Calculated properties

- Ac1 Bi1 Te1 (I4/mmm): r2SCAN+rVV10 calculated density 8.86 g/cc, energy above the convex hull of competing phases 9 meV/atom, E_coh 4.39 eV per atom, DOS(E_F) 0.11 per eV per atom
- O8 Tl1 V3 (P21/m): DFT (r2SCAN) calculated density 4.92 g/cc, energy above the convex hull of competing phases -4 meV/atom, E_coh 5.57 eV per atom
- As2 Ge1 (Pbam): hybrid DFT (HSE06) theoretical direct band gap 1.36 eV, theoretical band gap with SOC 1.29 eV; vs measured: band gap 1.06 eV (orthorhombic As2 Ge1 type), band gap 1.06 eV
- wollastonite-1A (CaSiO3), neutral Si vacancy, Si-rich: DFT (r2SCAN) ΔE_f 12.63 eV